DFT results

With PBE0@PBE, we obtain for the (001) surface of GeSiO4 (space group P21/c) (9.4 Å film) a VBM depth below vacuum of 8.98 eV.
Calculations on the (100) surface of Sn3Se2Te (space group Immm) (4.4 Å film) with hybrid DFT (HSE06) yield a VBM depth below vacuum of 4.78 eV.
With revPBE+D3, we obtain for a 2D form of ordered GaSe0.5S0.5 (space group P3m1) (3-layer-thick film) (remark: doubtful) a VBM depth below vacuum of 5.71 eV.
With DFT-PBE, we obtain for a sheet of ZnWO4 (space group C2/c) (3 layers) a VBM depth below vacuum of 7.59 eV.
With PBE+D3(BJ), we obtain for a (11-20)-oriented LaAgO2 surface (space group P6_3/mmc) (7.7 Å thick film) a VBM depth below vacuum of 4.11 eV.
With DFT (LDA), we obtain for a (100)-oriented Te5Se surface (space group C2) (17.5 Å thick film) a VBM depth below vacuum of 5.09 eV.
With PBE+D3(BJ), we obtain for a 2D form of ordered GaTe0.5Se0.5 (space group P3m1) (2-layer-thick film) (remark: doubtful) a VBM depth below vacuum of 4.83 eV.
With PBE+U, we obtain for the (100) surface of CdZn2S3 (space group I-4m2) (5.9 Å film) a VBM depth below vacuum of 5.97 eV.
Calculations on a 2D form of α-germanium monosulfide (2-layer-thick film) with LDA+SOC yield a VBM depth below vacuum of 5.12 eV. Measurements on GeS (orthorhombic layered, Pnma) find an ionisation energy of 5.74 eV (XPS).
With DFT-PBEsol, we obtain for a (11-20)-oriented AlBP2 surface (space group P3m1) (13.9 Å thick film) a VBM depth below vacuum of 4.56 eV.
Calculations on the (010) surface plane of KHS (potassium hydrosulfide) (space group P2_1/m) (9.7 Å thick film) with DFT-PBEsol yield a VBM depth below vacuum of 4.94 eV.
Calculations on a (11-20)-oriented GaAlO3 surface (space group R3c) (9.9 Å thick film) with DFT (LDA) yield a VBM depth below vacuum of 7.42 eV.
With WC, we obtain for Sb substituting for Se in a sheet of In2SeS (1 in 8) a VBM depth below vacuum of 5.66 eV.
With HSE06@PBE, we obtain for a sheet of GaSe (space group P-6m2) (3 layers) a VBM depth below vacuum of 5.65 eV. Experiment gives GaSe (P-6m2) an ionisation energy of 5.4 eV (ultraviolet photoemission in ultrahigh vacuum).
With DFT-PBEsol, we obtain for a (110)-oriented ordered Sc0.8Al0.2N surface (space group I4/mmm) (6.6 Å thick film) a VBM depth below vacuum of 3.59 eV.
Calculations on a (11-20)-oriented wurtzite gallium phosphide surface (space group P6_3mc) (7.7 Å thick film) with DFT-PBEsol yield a VBM depth below vacuum of 5.54 eV. Measurements on GaP (F-43m) find an ionisation energy of 6.05 eV.